Computed values

- In₂Al₄As₅Sb [No. 156], at 2 GPa: PET-OMat-S (machine-learned potential) volume 25.7 Å³ per atom
- BaZnSi [No. 194], +2.4% isotropic strain within the (101̄0) plane: PBEsol volume 26.8 Å³ per atom; vs observed: unstrained BaZnSi (P63/mmc): volume = 26.90 Å³/atom (diffraction)